Calculated properties

## Nb1 Si1 Ta1 (Ima2), in the unit cell of HfTaSi
PBEsol results
theoretical VBM–CBM gap: 0.00 eV

## zirconium carbosulfide MAX phase
TPSS results
mean density of states in a window of roughly ±0.2 eV centred on E<sub>F</sub>: 0.210 states/eV per atom

## Al6 Cu1 Ru5 (Cmmm)
PET-OMAD-S (machine-learned potential) results
softest optical mode frequency at q = 0 (negative if unstable): 122.3 cm-1

## As1 F1 Mo1 (R3m), uniaxially strained by +2.25% along [1-100]
rVV10 results
mean atomic volume: 16.9 A^3/atom

## C1 Ge3 Si4 (Amm2)
MACE-MPA-0 (machine-learned potential) results
E<sub>form</sub>: 0.23 eV per atom

## LiBiO3 (R-3c), +2% biaxial strain in the (0001) plane
MACE-MPA-0 (machine-learned potential) results
mean atomic volume: 12.8 A^3/atom

## γ-TiCu (P4/nmm)
PBE results
mean atomic volume: 14.4 A^3/atom
experiment: volume = 14.22 Å³/atom (diffraction)

## V4AlN3 (P63/mmc)
PBEsol results
E<sub>form</sub>: -1.06 eV per atom

## CdRuP2 (R3m)
PBE results
remark: doubtful: the average over energy may be far from the value at the Fermi level itself, and can even change the other way
mean density of states in a window of roughly ±0.2 eV centred on E<sub>F</sub>: 0.838 states/eV per atom

## NiAs-type MoN (P63/mmc), -3% uniaxial strain along [1-100]
PBEsol results
mean density of states in a window of roughly ±0.2 eV centred on E<sub>F</sub>: 0.491 states/eV per atom
average Fermi velocity: 6.715 10⁵ m/s

## Heusler FeCo<sub>2</sub>In, uniaxially strained by -2% along [111]
PBE results
average Fermi velocity: 5.683 10⁵ m/s
maximum local spin moment: 2.854 Bohr magnetons

## CSi2 (C2/m)
r2SCAN results
ρ: 3.229 g/cm³
average nearest-neighbor distance: 1.914 angstrom
lattice parameter a: 14.95 angstrom
lattice parameter b: 2.573 angstrom
c-axis lattice parameter: 7.315 angstrom
angle between the a and c axes of the conventional cell: 94.22 °

## ordered AlP<sub>0.75</sub>As<sub>0.25</sub> (Amm2)
PBE results
bulk modulus B: 78 GPa

## ordered Hf<sub>0.75</sub>Zr<sub>0.25</sub>O<sub>2</sub> (Pmm2)
SevenNet-0 (machine-learned potential) results
E<sub>form</sub>: -3.48 eV per atom

## Co1 Nb1 O4 (C2/m)
PBE+U results
E<sub>form</sub>: -2.28 eV per atom

## W<sub>2</sub>C (ditungsten carbide) (P-31m)
rSCAN results
mean atomic volume: 12.4 A^3/atom